crystal, symmetry, case, method, remark, result, observed
Pt₂GeSi, "Pmma, orthorhombic", -1.5% isotropic strain within the (001) plane, DFT (PBE), -, unit cell dimension a 4.898 Å; b-axis lattice constant 4.904 Å; unit-cell parameter c 5.112 Å; theoretical density 13.28 g/cm3; nearest-neighbor distance averaged over all atoms 2.525 Å; shortest bond length from Ge to its first coordination sphere 2.520 Å, -
Bi2Te3, -, sheet, DFT (PBE), -, mean in-plane stiffness (2D Young's modulus) 49.83 N/m, -
AgSb₂Au, "Cmmm, orthorhombic", at a pressure of 3 GPa, DFT (PBE), -, V/N 22.8 Å^3/atom, -
ferroselite (FeSe₂), -, -, DFT-LDA, doubtful, V/N 15.7 Å^3/atom, "volume 16.48 Å³/atom (50 K, diffraction)"
GeSi₅C₅Sn, "P3m1, trigonal", +2.4% isotropic strain within the (0001) plane, rev-vdW-DF2, -, "near-Fermi-level density of states (DOS, window half-width ≈ 0.4 eV) 0.162 states/eV per atom; energy relative to the unstrained structure 19.41 meV atom⁻¹; average in-plane stress (tensile positive) 9.551 GPa", -
Mg₂CdZnSe₄ (magnesium cadmium zinc selenide), "P3m1, trigonal", -, PET-OMAD-S+D3(BJ) (machine-learned potential), -, G_Hill 14.34 GPa; modulus of elasticity (Hill average) 39.58 GPa; elastic stiffness constant C11 76.17 GPa; elastic stiffness constant C12 50.04 GPa; elastic stiffness constant C13 38.25 GPa; elastic stiffness constant C33 91.12 GPa, -
monoclinic Cr3Se4, C2/m, +0.8% uniaxial strain along [010], DFT-LDA, -, "near-Fermi-level density of states (DOS, window half-width ≈ 0.2 eV) 0.331 states/eV per atom; spin polarization around the Fermi energy 87.97 %; largest local spin magnetic moment μ_spin 3.730 Bohr magnetons", "unstrained Cr3Se4 (C2/m): ordered moment 4 μB (for Cr, 4.2 K, Cr I site)"
Nd₂NiAs₂ (neodymium nickel arsenide), "P6₃/mmc, hexagonal", -, DFT (PBE), -, unit cell dimension a 4.187 Å; unit-cell parameter c 15.01 Å, -